First-principles data

RPBE predicts that Al2PAs (P3m1) (+3% uniaxial strain along [0001]) has an effective mass of electrons of 0.35 m₀.
DFT (PBEsol) gives MgCdZn₃Te₅ (R3m) (remark: doubtful: it includes the strain energy of another functional's geometry) a heat of formation of -0.45 eV/atom.
DFT (PBEsol) predicts that a 2D sheet of VS₂ has a work function Φ of 6.10 eV.
DFT (PBE) gives MoCo2Ni (Pmm2) (on the lattice of MnCo2Ni) (remark: doubtful) a maximum atom-resolved spin moment of 1.176 μB.
r2SCAN meta-GGA gives ordered Ga₀.₇₅Al₀.₂₅As (P3m1) an a of 3.997 angstrom, a c-axis lattice parameter of 13.17 angstrom, a theoretical density of 4.881 g/cm^3, a ⟨dNN⟩ of 2.452 angstrom, a d_min(Al–first shell) of 2.449 angstrom and a distance from aluminum to the furthest atom in its first coordination sphere of 2.467 angstrom.
WC predicts that ordered Cd₀.₂₅Zn₀.₇₅O (Amm2) has a bulk modulus K of 138 GPa.
DFT (PBEsol) predicts that RuRhCo2 (Cm) (+2% biaxial strain in the (010) plane) has a magnetic moment of 0.82 Bohr magnetons per atom.
AM05 gives Al₃Sn (I4/mmm) (remark: doubtful: it includes the strain energy of another functional's geometry) a heat of formation of 0.14 eV/atom.
mBJ predicts that Y₅LuTa₂O₁₄ (C2/m) (fixed LaY₅Ta₂O₁₄ cell) (remark: doubtful) has an effective mass of electrons of 1.90 m₀.
MACE-MPA-0 (machine-learned potential) predicts that SrSi₂ (R3̄m) (remark: without LO-TO splitting) has a highest-frequency Γ mode without LO–TO splitting of 327 1/cm.
DFT (PBE) predicts that CdZnSSe (Pmm2) (-1.6% uniaxial deformation along [001]) has an a of 4.100 angstrom, a b lattice parameter of 4.151 angstrom, a c-axis lattice parameter of 5.791 angstrom, a theoretical density of 4.866 g/cm^3, a ⟨dNN⟩ of 2.461 angstrom and a d_min(Se–first shell) of 2.484 angstrom.
PBE0@PBE gives ordered WS₀.₇₅Se₁.₂₅ (Cm) (Cm configuration, 55% heteroatomic pairs) a theoretical min. direct gap of 2.537 eV.
SevenNet-0 (machine-learned potential) predicts that Fe2Co3Cu3 (P-4m2) has a minimum optical phonon frequency ω_min at the Γ point (imaginary modes negative) of 97.95 1/cm.
DFT (PBE) predicts that ScGa3O6 (Cm) has a cell volume per atom of 11.1 Å³/atom.
HSE06 hybrid DFT predicts that HfTiO4 (I-4m2) (+2% uniaxial strain along [001], other dimensions held) has a theoretical band gap of 3.76 eV. Measurements on HfTiO4 (orthorhombic, Pbcn) find an optical gap of 3.42 eV (film, annealed, indirect allowed transition, XPS Hf:Ti 0.38:0.62, optical absorption).
DFT (PBE) gives Co₃Fe (Pm3̄m) (remark: without LO-TO splitting) a highest-frequency Γ mode without LO–TO splitting of 291 1/cm.
DFT (PBEsol) gives Fe₄CoNi₃ (I4/mmm) a magnetic moment of 1.64 Bohr magnetons per atom.
PET-OMat-S (machine-learned potential) gives Cu2Al3 (R-3m) a cell volume per atom of 14.2 Å³/atom.
DFT (PBEsol) predicts that Nb₂VN₃ (Immm) (at 1.5 GPa) has a magnetic moment of 0.15 Bohr magnetons per atom.
PET-OMAD-S (machine-learned potential) gives TiTa₂NbN₄ (P2/m) (at 1.5 GPa) a cell volume per atom of 10.2 Å³/atom.
PW91 gives PbCd3Se4 (Cm) (+1.2% biaxial strain in the (100) plane) a theoretical min. direct gap of 1.626 eV.
DFT (PBE) predicts that ZrVMn (Imma) has a cell volume per atom of 15.4 Å³/atom.
DFT (PBEsol) predicts that L10 CoPt (P4/mmm) has a heat of formation of -0.07 eV/atom.
PET-MAD-S 1.6 (machine-learned potential) gives RbCu₄Te₃ (P4/mmm) (+4.5% (001) biaxial strain) a cell volume per atom of 24.5 Å³/atom.
GFN1-xTB (tight binding) predicts that ordered Si₀.₅Ge₀.₅ (R3̄m) (+3% (101̄0) biaxial strain) has a cell volume per atom of 24.0 Å³/atom.
r2SCAN meta-GGA predicts that Cu₃Ni (I4/mmm) (+1% uniaxial deformation along [100]) (remark: doubtful: the average over energy may be far from the value at the Fermi level itself, and can even change the other way) has a D(E) averaged from about 0.2 eV below to about 0.2 eV above EF of 0.427 states/eV per atom.
SevenNet-0 (machine-learned potential) gives NiAgIn (P3m1) a cell volume per atom of 16.5 Å³/atom.
DFT (PBEsol) predicts that Ba2ZrTiO6 (P4/mmm) (at 16 GPa) has a change in cell volume of -7.569 %.
PBE+SOC predicts that rock-salt NbC (Fm-3m) (+1.6% biaxial strain in the (001) plane, other dimensions held) has a D(E) averaged from about 0.2 eV below to about 0.2 eV above EF of 0.384 states/eV per atom and a Fermi velocity averaged over the Fermi surface of 7.740 10⁵ m/s.
MACE-MPA-0 (machine-learned potential) gives ordered In₀.₅Al₁.₅O₃ (R3) (+2.4% (0001) biaxial strain) an E_strained − E_unstrained of 15.77 meV atom⁻¹ and an average in-plane normal stress (+ tensile, − compressive) of 10.40 GPa.
PET-OMat-S (machine-learned potential) gives TiNbCo₄ (R3̄m) (shear strain of +2.25% between the [11̄00] and [0001] directions) an E_strained − E_unstrained of 1.893 meV atom⁻¹ and a shear stress of 2.135 GPa.
EAM (force field) predicts that L12 AuCu3 (Pm-3m) (+2% uniaxial strain along [001]) has a cell volume per atom of 13.1 Å³/atom. Measurements on unstrained AuCu3 (Pm-3m) find a volume of 13.08 Å³/atom (diffraction).